- NaCl-type rubidium hydride: DFT (r2SCAN) computed smallest direct gap 3.323 eV; vs experiment: optical gap = 4.91 eV (at an unstated temperature, by optical transmission)
- trigonal GaIn<sub>3</sub>Se<sub>2</sub>S<sub>2</sub> (space group #156): PBE+D3(BJ) hole mass (harmonic mean over directions) 0.290 m_e
- delafossite silver indium oxide (space group #166): r2SCAN+D4 volume 14.7 Å³ per atom; vs experiment: volume = 14.63 Å³/atom (diffraction)
- trigonal AlGa<sub>2</sub>As<sub>3</sub> (space group #156), -0.75% biaxial strain parallel to (0001): DFT (PBEsol) electron effective mass 0.05 electron masses
- trigonal ZnCd<sub>5</sub>S<sub>2</sub>Se<sub>4</sub> (space group #156): Stillinger-Weber (force field) (remark: without LO-TO splitting) highest zone-center phonon 371 cm⁻¹
- trigonal SnSi<sub>2</sub>Ge<sub>3</sub> (space group #156), +0.5% biaxial strain parallel to (0001): GFN1-xTB (tight binding) volume 24.8 Å³ per atom
- Zr3Cl4F2, sheet, +0.75% uniaxial strain in its plane, at right angles to a shortest lattice vector: PW91 (remark: doubtful) electron effective mass 1.17 electron masses
- trigonal ZnHgSeTe (space group #156): DFT (PBE) (remark: doubtful) shear modulus (Hill average) 16.10 GPa, Young's modulus (Hill average) 43.20 GPa, elastic constant C11 63.56 GPa, elastic constant C12 36.80 GPa, elastic constant C13 31.14 GPa, elastic constant C33 86.61 GPa
- rhombohedral NbTaLi<sub>2</sub>O<sub>6</sub> (space group #148), under uniaxial strain of -1% in the [1-100] direction: HSE06@PBE computed smallest direct gap 4.942 eV
- trigonal MoZr<sub>2</sub>SnS<sub>8</sub> (space group #156): rev-vdW-DF2 lattice constant a 3.567 Å, lattice constant c 23.10 Å, density 4.264 g/cm³, mean distance to the nearest neighbour 2.536 Å
- Nb3AsP2 (space group Cm), Cm order with 25% unlike pairs: DFT (PBEsol) lattice constant a 11.87 Å, lattice constant b 3.356 Å, lattice constant c 10.09 Å, density 7.161 g/cm³, mean distance to the nearest neighbour 2.528 Å, β of the conventional cell 106.4 °
- orthorhombic Al<sub>3</sub>Cu<sub>2</sub>Ru (space group #42): DFT (r2SCAN) lattice constant a 4.659 Å, lattice constant b 8.350 Å, lattice constant c 8.392 Å, density 6.289 g/cm³, mean distance to the nearest neighbour 2.419 Å